{"formula": "hexagonal IrBC", "sg": "P63mc", "xc": "DFT-PBE", "mean density of states in a window of roughly ±0.2 eV centred on E_F [states/eV per atom]": 0.433}
{"formula": "monoclinic ordered WS1.5Se0.5", "sg": "Cm", "case": "P = 4 GPa", "xc": "PET-OMat-S+D3(BJ) (machine-learned potential)", "volume [Å³/atom]": 17}
{"formula": "ZrO2", "sg": "P42/nmc", "case": "+3% uniaxial strain along [001], other dimensions held", "xc": "rigid-ion Morse (force field)", "remark": "doubtful: this method may have relaxed the cell to another structure than the given one", "strain energy [meV atom⁻¹]": 19.77, "stress along the uniaxial loading direction (positive for tension) [GPa]": 18.72}
{"formula": "tetragonal Ni3Pd3Mn2", "sg": "P4mm", "xc": "PET-OMat-S (machine-learned potential)", "compression modulus [GPa]": 149}
{"formula": "CdI2-type magnesium dichloride", "case": "under biaxial strain of +1.5% in the (0001) plane", "xc": "rVV10", "wavenumber of the lowest-lying optical phonon at the Brillouin zone centre (negative if imaginary) [cm^-1]": 152.5}
{"formula": "Cs4TiSe4", "sg": "P-43m", "xc": "DFT-PBEsol", "cell length a [Å]": 7.080, "crystal density [g/cm³]": 4.189, "average nearest-neighbor distance ⟨d_NN⟩ [Å]": 2.922}
{"formula": "orthorhombic NbScCa2O6", "sg": "Pmm2", "xc": "MACE-MPA-0 (machine-learned potential)", "compression modulus [GPa]": 83}
{"formula": "cubic titanium mononitride", "sg": "Fm-3m", "case": "cell parameters taken from ZrN", "xc": "WC", "mean density of states in a window of roughly ±0.2 eV centred on E_F [states/eV per atom]": 0.579, "average band velocity magnitude at E_F [10⁵ m/s]": 5.521}
{"formula": "CaF2", "sg": "P4/mmm", "xc": "PET-MAD-S 1.6+D3(BJ) (machine-learned potential)", "E − E(Pnma) [meV atom⁻¹]": 224.6}
{"formula": "Ga3AsSb2", "sg": "P3m1", "case": "+3.6% uniaxial strain along [1-100], other dimensions held", "xc": "DFT-PBE", "mean density of states in a window of roughly ±0.2 eV centred on E_F [states/eV per atom]": 0.034}
{"formula": "monoclinic TiGeSiN4", "sg": "Cm", "xc": "optB88-vdW", "remark": "doubtful: the gap is so narrow that the bands may be crossed or inverted", "calculated VBM–CBM gap [eV]": 0.1}
{"formula": "orthorhombic BiZnCu6", "sg": "Pmm2", "xc": "PET-OMat-S (machine-learned potential)", "remark": "doubtful: it relaxed to a cell whose proportions differ from the given one's by over 8%", "G_Hill [GPa]": 17.76, "E_VRH [GPa]": 50.06, "ν_H": 0.409, "polycrystalline P-wave velocity [km s⁻¹]": 3.495, "transverse wave speed c_T in a polycrystalline solid [km s⁻¹]": 1.369, "Debye temperature derived from elastic moduli [K]": 190.1}
{"formula": "orthorhombic NbTa2TiC4", "sg": "Cmmm", "xc": "DFT-PBE", "volume [Å³/atom]": 11}
{"formula": "orthorhombic AlGa2As3", "sg": "Imm2", "case": "under biaxial strain of -0.8% in the (001) plane", "xc": "DFT-PBEsol", "cell length a [Å]": 3.995, "lattice parameter b [Å]": 11.97, "lattice constant c [Å]": 5.724, "crystal density [g/cm³]": 4.745, "average nearest-neighbor distance ⟨d_NN⟩ [Å]": 2.454, "minimum first-shell distance around Al [Å]": 2.452}
{"formula": "CoPSe3", "sg": "R-3", "case": "at 8 GPa", "xc": "rev-vdW-DF2", "calculated VBM–CBM gap [eV]": 0.0}
{"formula": "monoclinic ordered Sn0.375Si0.625", "sg": "Cm", "case": "uniaxially strained by -1.2% along [100]", "xc": "DFT (LDA)", "strain energy [meV atom⁻¹]": 1.404, "stress along the uniaxial loading direction (positive for tension) [GPa]": -1.508}
{"formula": "monoclinic Pt7IrSi8", "sg": "Pm", "xc": "DFT-PBE", "cell length a [Å]": 5.603, "lattice parameter b [Å]": 7.239, "lattice constant c [Å]": 6.003, "crystal density [g/cm³]": 12.16, "average nearest-neighbor distance ⟨d_NN⟩ [Å]": 2.431, "lattice angle β of the conventional cell [degrees]": 90.22}
{"formula": "hexagonal In6SiS", "sg": "P-6m2", "xc": "DFT-PBEsol", "volume [Å³/atom]": 30}
{"formula": "monoclinic ordered GeS0.25Se0.75", "sg": "Pm", "case": "P = 2 GPa", "xc": "GLLB-SC", "calculated VBM–CBM gap [eV]": 1.1, "measured": "GeS0.25Se0.75 (alloy, Pnma): band gap = 1.27 eV (nanostructure, diffuse reflectance)"}
{"formula": "monoclinic ordered Sn0.5Si0.5O2", "sg": "P2", "xc": "rigid-ion Morse (force field)", "remark": "without LO-TO splitting", "highest optical phonon frequency at Γ [cm^-1]": 995}
{"formula": "wurtzite zinc(II) selenide", "xc": "PBE+D3(BJ)", "remark": "without LO-TO splitting", "highest optical phonon frequency at Γ [cm^-1]": 217, "measured": "ZnSe (zinc blende, F-43m): highest zone-centre phonon = 205 cm⁻¹ (powder, 300 K, Raman scattering)"}
{"formula": "monoclinic ordered Pd2Ge0.5Si0.5", "sg": "C2/m", "xc": "MACE-MPA-0 (machine-learned potential)", "remark": "doubtful", "wavenumber of the lowest-lying optical phonon at the Brillouin zone centre (negative if imaginary) [cm^-1]": 85.96}
{"formula": "ordered In0.5Ga0.5Se", "case": "2D sheet", "xc": "revTPSS", "remark": "doubtful", "conduction band minimum below the vacuum level [eV]": 4.2}
{"formula": "tetragonal V2BiTaO10", "sg": "P4", "xc": "SevenNet-l3i5 (machine-learned potential)", "G_Hill [GPa]": 39.90, "E_VRH [GPa]": 82.35, "ν_H": 0.032, "polycrystalline P-wave velocity [km s⁻¹]": 3.947, "transverse wave speed c_T in a polycrystalline solid [km s⁻¹]": 2.744, "Debye temperature derived from elastic moduli [K]": 363.4}